DFT results

crystal & space group & case & measured & theory & remark & result \\
\hline
β-Mg$_{3}$As$_{2}$ & P-3m1, trigonal & - & Mg3As2 (cubic, Ia-3): band gap = 2.6 eV & DFT-HSE06 & - & computed direct band gap 1.77 eV \\
monoclinic Sn(OH)Cl & C2/m, monoclinic & - & - & DFT-HSE06 & - & computed band gap 3.2 eV \\
AgAlGe & Ama2 & wavelength: 633, thickness: 10 & - & DFT-PBEsol & - & colour coordinate b* 0.00; C*$_{ab}$ 0.00; solar absorptance of a flat surface 18 %; T$_{vis}$ (daylight, 10 nm thick film) 10 %; width of the photon-energy range with indefinite permittivity 0.00 eV; difference in reflectivity between polarization directions at a wavelength of 633 nm 5 points \\
cubic Na$_{5}$Pt$_{6}$Ge$_{6}$ & Im-3m, cubic & - & - & a learned potential, Reuss's bound at 300 K, on a structure that the potential relaxed and DFT didn't & - & Reuss bulk modulus at 300 K from a machine-learning interatomic potential 62.7 GPa \\
cubic Au$_{2}$S & Pn-3m, cubic & - & volume = 21.09 Å³/atom (diffraction) & r2SCAN+rVV10 & - & volume 24 A^3/atom \\
LiMg3Au4Ge4 & P-43m & - & - & r2SCAN, from the optical spectrum & - & ω$_{p}$,intra 6.24 eV \\
orthorhombic Ge$_{2}$SCl$_{2}$ & Cmcm, orthorhombic & - & - & r2SCAN+rVV10 & - & net magnetization 0.0 Bohr magnetons per atom \\
trigonal Cs$_{2}$TeBr$_{6}$ & P-3m1, trigonal & - & - & r2SCAN+rVV10 & - & net magnetization 0.0 Bohr magnetons per atom \\
triclinic EuCl$_{9}$ & P1, triclinic & - & - & time-dependent LDA & - & energy loss at the strongest EEL peak by time-dependent density functional theory 21.5 eV \\
Na3InSiO5 & Pna21 & - & - & DFT-r2SCAN & - & net magnetization 0.0 Bohr magnetons per atom \\
hexagonal Li$_{5}$Sn & P6/mmm, hexagonal & - & - & DFT-r2SCAN & - & width of the photon-energy range with indefinite permittivity 0.00 eV; C*$_{ab}$ 23; lightness L* 62; a* 14; colour coordinate b* -17; minimum principal-axis plasma energy ħω_p,min 4.47 eV \\
monoclinic RbAg$_{3}$TeSe & C2/m, monoclinic & - & - & r2SCAN+rVV10 & - & formation energy from the elements -0.5 eV atom⁻¹ \\
Tl2GeF6 & P-3m1 & - & - & DFT-HSE06 & - & volume 17 A^3/atom \\
Cs3Rb(O2)2 & Pmm2 & - & - & r2SCAN+rVV10 & - & ρ$_{calc}$ 4.64 g/cm³; E$_{hull}$ (compound itself excluded from the hull) 7 meV atom⁻¹; cohesive energy 3.03 eV atom⁻¹ \\
tetragonal CaTeBrF & P4/nmm, tetragonal & - & - & r2SCAN+rVV10, for the best-conducting or the mean polarisation & above a zero of ε1 at 1.37 eV that is too damped to count & energy of the first plasmon for the polarisation of highest conductivity or averaged over polarisations 4.56 eV \\
monoclinic NbO$_{2}$(ClO$_{2}$) & C2, monoclinic & - & - & r2SCAN+rVV10 & - & ρ$_{calc}$ 3.52 g/cm³; cohesive energy 4.75 eV atom⁻¹ \\
rhombohedral CaInF$_{3}$ & R3m, rhombohedral & - & - & DFT-r2SCAN & - & ion-clamped dielectric constant 3.07; frequency of the lowest Γ-point optical mode 100 cm^-1; highest Γ-point phonon frequency including LO–TO splitting 437 cm^-1; mean wavenumber of the polar vibrational modes 153 cm^-1 \\
orthorhombic Cs$_{3}$TlCl$_{4}$ & Fmm2, orthorhombic & - & - & DFT-HSE06 & - & computed direct band gap 4.97 eV \\
hexagonal RbSb$_{4}$O$_{6}$Cl & P6/mmm, hexagonal & - & - & r2SCAN+rVV10 & - & frequency of the lowest Γ-point optical mode -11 cm^-1; highest Γ-point phonon frequency including LO–TO splitting 752 cm^-1 \\
trigonal SrZn$_{2}$P$_{2}$ & P-3m1, trigonal & - & smallest direct gap = 1.89 eV (powder, diffuse reflectance) & DFT-HSE06 & - & computed direct band gap 1.82 eV \\
cubic CdZn$_{2}$ & Fd-3m, cubic & - & - & DFT-r2SCAN & - & volume 17 A^3/atom \\
LiSrCuI4 & Pnma & - & - & r2SCAN+rVV10 & - & volume 36 A^3/atom \\
AcB6 & Pm-3m & - & - & DFT-r2SCAN & - & ρ$_{calc}$ 6.53 g/cm³; E$_{hull}$ (compound itself excluded from the hull) -264 meV atom⁻¹; cohesive energy 6.42 eV atom⁻¹; density of states at the Fermi energy 0.10 per eV per atom \\
zinc-blende Ge$_{0.5}$Si$_{0.5}$ & F-43m, cubic & - & - & PBEsol, at 300 K with vibrations & - & V(300 K) from PBEsol including phonons 21.39 A^3/atom \\
LuBiMoO6 & Pca21 & - & - & r2SCAN, for one domain at 0 K & - & abs(d$_{33}$) 9.4 pC/N \\
Lu2YPd3As3 & Amm2 & - & - & a learned potential, quasi-harmonic to first order, on a structure that the potential relaxed and DFT didn't & - & MLIP-predicted CLTE at T = 300 K, averaged over the three axes 12.9 ×10⁻⁶ K⁻¹; average linear CTE (300–1000 K, MLIP) 13.2 ×10⁻⁶ K⁻¹; Grüneisen γ (300 K, ML potential) 2.16; thermal pressure coefficient αK_T at 300 K (MLIP) 4.68 MPa/K; linear thermal expansion coefficient along the a axis at 300 K from a machine-learning potential 9.1 ×10⁻⁶ K⁻¹; linear thermal expansion coefficient along the b axis at 300 K from a machine-learned potential 14.8 ×10⁻⁶ K⁻¹ \\
NaSc4Se5 & I4/m & - & - & r2SCAN+rVV10 & - & net magnetization 0.0 Bohr magnetons per atom \\
LaCuOS & P4/nmm & - & - & DFT-r2SCAN & - & ε$_{s}$ 21 \\
orthorhombic ZnIBr & P222$_{1}$, orthorhombic & - & - & r2SCAN+rVV10 & - & volume 33 A^3/atom \\
hexagonal CaLuNi$_{2}$P$_{2}$ & P6$_{3}$/mmc, hexagonal & - & - & DFT-r2SCAN & - & width of the photon-energy range with indefinite permittivity 0.13 eV; C*$_{ab}$ 8; lightness L* 74; a* -4; colour coordinate b* 7; minimum principal-axis plasma energy ħω_p,min 1.17 eV \\
cubic BaCuH$_{3}$ & Pm-3m, cubic & - & - & DFT-r2SCAN & - & net magnetization 0.0 Bohr magnetons per atom \\
tetragonal CaRhH & P4/mmm, tetragonal & - & - & DFT-r2SCAN & - & ρ$_{calc}$ 5.57 g/cm³; cohesive energy 3.81 eV atom⁻¹; density of states at the Fermi energy 0.259 per eV per atom \\